Simulation summary

crystal  space group  theory  refractive index  birefringence  measured
Rb3Ta3O6(BO3)2  P-62m  r²SCAN, of the electrons alone, at long wavelengths  2.000  0.049  -
LiNdTi2O6  Pbcm  r²SCAN, of the electrons alone, at long wavelengths  2.331  0.074  -
calcium hexafluorosilicate  R-3  r²SCAN, of the electrons alone, at long wavelengths  1.373  0.004  -
LiCuO2  C2/m  r²SCAN, of the electrons alone  2.550  1.362  -
Cs5Pb3F11  Ima2  r²SCAN, of the electrons alone, at long wavelengths  1.602  0.026  -
KTaB2O6  Pmc21  PBEsol, of the electrons alone, at long wavelengths  1.825  0.077  -
potassium borohydride  P63mc  r²SCAN, of the electrons alone, at long wavelengths  1.443  0.016  KBH4 (Fm-3m): refractive index 1.49 (at 589 nm)
sodium orthoniobate  Pmn21  r²SCAN, of the electrons alone, at long wavelengths  1.599  0.027  -
Rb3Lu(PO4)2  P-3  r²SCAN, of the electrons alone, at long wavelengths  1.636  0.039  -
α-zinc diphosphide  P43212  r²SCAN, of the electrons alone, at long wavelengths  3.006  0.116  refractive index 3.115 (single crystal, at 632.8 nm, along c, 293 K)
RuAsTe  P21/c  r²SCAN, of the electrons alone, at long wavelengths  4.250  0.437  -
ScAl3C3  R3m  r²SCAN, of the electrons alone, at long wavelengths  3.095  0.012  -
RbVB2O6  Pna21  r²SCAN, of the electrons alone, at long wavelengths  1.820  0.287  -
LiAcSbH  P3m1  HSE06, of the electrons alone, at long wavelengths  3.165  0.122  -
KNaB10C2  I4mm  r²SCAN, of the electrons alone, at long wavelengths  2.369  0.071  -
Pr4Sc5Rh7O24  P21/c  r²SCAN, of the electrons alone, at long wavelengths  2.809  0.279  -